First-principles data

cubic silver molybdate; PBE+U; atomic volume: 15.0 A^3/atom; vs observed: volume = 14.45 Å³/atom (298 K, diffraction)
TlPbI3 (thallium lead iodide) [#63]; revTPSS; atomic volume: 41.7 A^3/atom; vs observed: volume = 40.81 Å³/atom (diffraction)